Simulation summary

* orthorhombic AlInPSb (P2221): PBEsol+D3(BJ)+SOC V/N 26.1 Å³ per atom
* orthorhombic intermetallic SrMg2Cu2 (Fmmm): PBEsol V/N 21.5 Å³ per atom
* orthorhombic calcium thorium sulfide (Ca2ThS4) (Cmmm), uniaxial [001] strain of -4.5%: LDA V/N 25.2 Å³ per atom
* SbGa2Al2N5 (R3m): r2SCAN V/N 11.9 Å³ per atom
* orthorhombic ordered Al0.25Ga0.75P (Amm2): MACE-MPA-0 (machine-learned potential) V/N 21.8 Å³ per atom
* KRbNa2ZrTe4 (P2): PBEsol V/N 41.0 Å³ per atom
* wurtzite AlAs, uniaxial [0001] strain of -1.2%: PET-MAD-S 1.6 (machine-learned potential) V/N 22.8 Å³ per atom [measured: unstrained AlAs (F-43m): volume 22.67 Å³/atom (diffraction)]
* tetragonal GaInRbCsO4 (I-4): r2SCAN+D4 V/N 18.5 Å³ per atom
* trigonal strontium indium aluminum germanide (SrInAlGe2) (P3m1): MACE-MPA-0 (machine-learned potential) V/N 25.5 Å³ per atom
* Co2Al2Ge (P-3m1): r2SCAN V/N 13.2 Å³ per atom
* tetragonal Al2Cu2Ag2ZrHf (P-4m2): r2SCAN+SOC V/N 16.4 Å³ per atom
* MoNb2W3 (P4/mmm): HISS V/N 16.2 Å³ per atom